{"compound": "Ru5Si3", "space_group": "Pbam", "system": "single rhenium impurity atom", "method": "r2SCAN", "heat of solution of Re [eV]": -0.66, "heat of solution of Re at saturation [eV]": -0.29, "change of volume by one atom of Re [Å³]": 4.1}
{"compound": "SmMoO4Cl", "space_group": "C2/m", "method": "r²SCAN+rVV10", "volume [Å³ per atom]": 17.9}
{"compound": "Bi11CrF36", "space_group": "C2", "method": "PBEsol", "density [g/cm³]": 8.13, "energy above competing phases [meV/atom]": 47}
{"compound": "spinel cobalt rhodite", "system": "(111) facet, slab: large", "method": "RPBE", "adsorption energy of OH by RPBE [eV]": -0.33}
{"compound": "wurtzite-stannite Cu2HgSiSe4", "method": "r2SCAN", "magnetic moment [μB per atom]": 0.00}
{"compound": "wolframite-type MgWO4", "space_group": "P2/c", "method": "HSE06", "calculated band gap [eV]": 4.95, "experiment": "band gap = 4.06 eV (wolframite, monoclinic)"}
{"compound": "CaAl2Se2S2", "space_group": "Fddd", "system": "without spin polarization", "method": "r²SCAN+rVV10", "density [g/cm³]": 3.24, "cohesive energy [eV/atom]": 4.56}
{"compound": "ThSiS", "space_group": "I4/mmm", "system": "without spin polarization", "method": "r2SCAN", "density [g/cm³]": 7.37, "cohesive energy [eV/atom]": 6.02, "states at Fermi level [per eV per atom]": 0.157, "experiment": "ThSiS (tetragonal, P4/nmm): density = 7.42 g/cm³ (powder, calculated from X-ray cell)"}
{"compound": "Al4SnO7", "space_group": "Pmn21", "system": "(111) facet", "method": "r2SCAN", "surface energy [J/m²]": 1.20}
{"compound": "Ag2CdIn", "space_group": "Pmm2", "method": "r2SCAN", "shear modulus [GPa]": 27, "Young's modulus [GPa]": 74}
{"compound": "LaRu4Sb12", "space_group": "Im-3", "method": "r2SCAN", "bulk modulus [GPa]": 104, "experiment": "bulk modulus = 98 GPa (filled skutterudite)"}
{"compound": "Ag3GeP7", "space_group": "P21/m", "method": "r2SCAN", "calculated band gap [eV]": 0.38}
{"compound": "La3TlN", "space_group": "Pm-3m", "method": "r²SCAN+rVV10", "volume [Å³ per atom]": 26.7}
{"compound": "Pd6SnSb", "space_group": "P4/mmm", "system": "interstitial C", "method": "r2SCAN", "binding energy of one added C atom [eV]": -2.62, "volume that one added C atom takes up [Å³]": 19.6, "change of the cell's net moment with one C atom added [μB]": 0.00}
{"compound": "Cu2ZnIn2S5", "space_group": "Cm", "method": "r2SCAN", "density [g/cm³]": 4.63, "energy above competing phases [meV/atom]": 12, "cohesive energy [eV/atom]": 3.58}
{"compound": "Nb14S5", "space_group": "Pnma", "method": "r2SCAN", "magnetic moment [μB per atom]": 0.00}